Simulation summary

We ran PBEsol on FeSi-type ruthenium monosilicide (space group P213, no. 198) (+1% uniaxial strain parallel to [110]) and found that its volume is 12.9 Å³/atom. When AlSeH (space group P1, no. 1) is calculated with r2SCAN+D3(BJ), the volume is 21.4 Å³/atom. When Heusler Co2MnGa (space group Fm-3m) (+1.5% uniaxial strain along [111]) is calculated with HSE06 (remark: doubtful), the volume is 13.7 Å³/atom. When KAuI2 (potassium diiodoaurate) (space group P63/mmc, no. 194) is calculated with r2SCAN, the volume is 54.8 Å³/atom. When Ga5N2As3 (space group I-4m2, no. 119) is calculated with PET-OMat-S (machine-learned potential), the volume is 18.2 Å³/atom. When InCuNi2 (space group P4/mmm, no. 123) is calculated with LDA, the volume is 12.4 Å³/atom. When CdScY (space group I4mm, no. 107) is calculated with HSEsol, the volume is 25.2 Å³/atom. We ran r2SCAN on In2Mn (space group P4/mmm, no. 123) and found that its volume is 22.7 Å³/atom. We ran PET-OMAD-S (machine-learned potential) on TiVSiC3 (space group P3m1, no. 156) and found that its volume is 11.5 Å³/atom. When Ti4CuRh3 (space group P4/mmm, no. 123) is calculated with PBEsol, the volume is 14.3 Å³/atom. When ordered Sn0.5Si0.5PbO4 (space group Cmmm, no. 65) is calculated with r2SCAN, the volume is 11.8 Å³/atom. We ran r2SCAN on Mn (space group Pm-3n) and found that its volume is 10.5 Å³/atom. When Mn (I-43m) is measured, the volume is 12.20 Å³/atom (diffraction).